{"formula": "In6AlAs6Sb", "sg": "R3m", "xc": "PBEsol", "remark": "without LO-TO splitting", "highest optical phonon frequency at Γ [cm-1]": 344}
{"formula": "Pb3Mg2Se2Te3", "sg": "Imm2", "xc": "r2SCAN", "remark": "without LO-TO splitting", "highest optical phonon frequency at Γ [cm-1]": 227}
{"formula": "Al₃Pt₂", "sg": "P-3m1, trigonal", "xc": "PBEsol", "remark": "without LO-TO splitting", "highest optical phonon frequency at Γ [cm-1]": 356}
{"formula": "HgZr₅", "sg": "P4/mmm, tetragonal", "xc": "LDA", "remark": "without LO-TO splitting", "highest optical phonon frequency at Γ [cm-1]": 205}
{"formula": "AlClBr2", "sg": "P1", "xc": "rVV10", "remark": "doubtful: it relaxed to a cell whose proportions differ from the given one's by over 8%; without LO-TO splitting", "highest optical phonon frequency at Γ [cm-1]": 378}
{"formula": "Cu₂PdY₃", "sg": "P4/mmm, tetragonal", "xc": "PET-MAD-S 1.6 (machine-learned potential)", "remark": "without LO-TO splitting", "highest optical phonon frequency at Γ [cm-1]": 164}
{"formula": "Sn₃SSe₅", "sg": "R3, rhombohedral", "case": "sheared by +1.2% between the [1-100] and [11-20] axes", "xc": "r²SCAN+D3(BJ)", "remark": "without LO-TO splitting", "highest optical phonon frequency at Γ [cm-1]": 293}
{"formula": "ordered Sr₀.₅Ca₀.₅IBr", "sg": "P-1, triclinic", "xc": "PBEsol", "remark": "without LO-TO splitting", "highest optical phonon frequency at Γ [cm-1]": 178}
{"formula": "CuAgZr₄", "sg": "Cmmm, orthorhombic", "xc": "PBEsol", "remark": "without LO-TO splitting", "highest optical phonon frequency at Γ [cm-1]": 210}
{"formula": "ordered MgSn₀.₅Si₀.₅P₂", "sg": "I-4, tetragonal", "xc": "rVV10", "remark": "without LO-TO splitting", "highest optical phonon frequency at Γ [cm-1]": 437}
{"formula": "TiHfN₂O", "sg": "I4mm, tetragonal", "case": "under biaxial strain of +1.6% in the (110) plane", "xc": "r2SCAN", "remark": "without LO-TO splitting", "highest optical phonon frequency at Γ [cm-1]": 766}
{"formula": "ordered Mg₀.₂Zn₀.₄Hg₀.₄Te", "sg": "Imm2, orthorhombic", "xc": "MACE-MPA-0 (machine-learned potential)", "remark": "without LO-TO splitting", "highest optical phonon frequency at Γ [cm-1]": 249}
{"formula": "AlWO₄", "sg": "Cmmm, orthorhombic", "case": "-4.5% strain applied along the [001] axis", "xc": "r2SCAN", "remark": "without LO-TO splitting", "highest optical phonon frequency at Γ [cm-1]": 903}
{"formula": "Al₂Ga₂N₃P", "sg": "Cmm2, orthorhombic", "xc": "PBEsol", "remark": "without LO-TO splitting", "highest optical phonon frequency at Γ [cm-1]": 595}
{"formula": "V2S5", "sg": "P21/m", "case": "+0.5% biaxial strain in the (001) plane", "xc": "rVV10", "remark": "without LO-TO splitting", "highest optical phonon frequency at Γ [cm-1]": 530}
{"formula": "GaPt₂Zr₂Sb", "sg": "I-42d, tetragonal", "case": "2 GPa", "xc": "r2SCAN", "remark": "without LO-TO splitting", "highest optical phonon frequency at Γ [cm-1]": 241}
{"formula": "Si2GeSn", "sg": "Cm", "case": "-1.5% uniaxial strain along [010]", "xc": "GFN1-xTB (tight binding)", "remark": "without LO-TO splitting", "highest optical phonon frequency at Γ [cm-1]": 476}
{"formula": "MgHgTe2", "sg": "P-4m2", "xc": "BLYP", "remark": "without LO-TO splitting", "highest optical phonon frequency at Γ [cm-1]": 240}
{"formula": "SnGaMg₂", "sg": "I4/mmm, tetragonal", "xc": "HSE06", "remark": "without LO-TO splitting", "highest optical phonon frequency at Γ [cm-1]": 224}
{"formula": "YLi₂RbCl₆", "sg": "R-3, rhombohedral", "case": "sheared by +3.6% between the [0001] and [1-100] axes", "xc": "PBEsol", "remark": "without LO-TO splitting", "highest optical phonon frequency at Γ [cm-1]": 323}
{"formula": "CaCo2Si2", "sg": "I4/mmm", "case": "+1% uniaxial strain along [110]", "xc": "r2SCAN", "remark": "without LO-TO splitting", "highest optical phonon frequency at Γ [cm-1]": 398}
{"formula": "K₃FrBr₄", "sg": "Cmmm, orthorhombic", "xc": "PBEsol+D4+SOC", "remark": "without LO-TO splitting", "highest optical phonon frequency at Γ [cm-1]": 135}
{"formula": "ordered AlP₀.₂₅As₀.₅Sb₀.₂₅", "sg": "I-42m, tetragonal", "case": "+1% strain applied along the [100] axis", "xc": "r2SCAN", "remark": "without LO-TO splitting", "highest optical phonon frequency at Γ [cm-1]": 408}
{"formula": "Ir₃Mg", "sg": "Imm2, orthorhombic", "case": "6 GPa", "xc": "PBEsol", "remark": "without LO-TO splitting", "highest optical phonon frequency at Γ [cm-1]": 361}
{"formula": "PtRb₂Se₂", "sg": "Immm, orthorhombic", "case": "under biaxial strain of +2.4% in the (100) plane", "xc": "HSE06", "remark": "without LO-TO splitting", "highest optical phonon frequency at Γ [cm-1]": 217}
{"formula": "Bi₄AuIn₃", "sg": "I-42m, tetragonal", "xc": "PBEsol", "remark": "without LO-TO splitting", "highest optical phonon frequency at Γ [cm-1]": 141}
{"formula": "ordered Cs₀.₅K₀.₅NbO₃", "sg": "R3m, rhombohedral", "xc": "r2SCAN", "remark": "without LO-TO splitting", "highest optical phonon frequency at Γ [cm-1]": 857}
{"formula": "AuAg₃Se₂", "sg": "R32, rhombohedral", "case": "+1% strain applied along the [11-20] axis", "xc": "PBEsol", "remark": "without LO-TO splitting", "highest optical phonon frequency at Γ [cm-1]": 200}
{"formula": "HgMnIn₂F₆", "sg": "Fm-3m, cubic", "xc": "HSE06", "remark": "without LO-TO splitting", "highest optical phonon frequency at Γ [cm-1]": 598}
{"formula": "NiTiZr₂", "sg": "P4mm, tetragonal", "xc": "PBEsol", "remark": "without LO-TO splitting", "highest optical phonon frequency at Γ [cm-1]": 250}
{"formula": "K2Ca2BiAs", "sg": "P4mm", "xc": "PBEsol", "remark": "without LO-TO splitting", "highest optical phonon frequency at Γ [cm-1]": 208}
{"formula": "α-N", "sg": "Pa-3", "case": "at 2 GPa", "xc": "vdW-DF-cx", "remark": "without LO-TO splitting", "highest optical phonon frequency at Γ [cm-1]": 2274, "experiment": "N2 (Pa-3) at ambient pressure: highest zone-centre phonon = 2328 cm⁻¹ (Raman)"}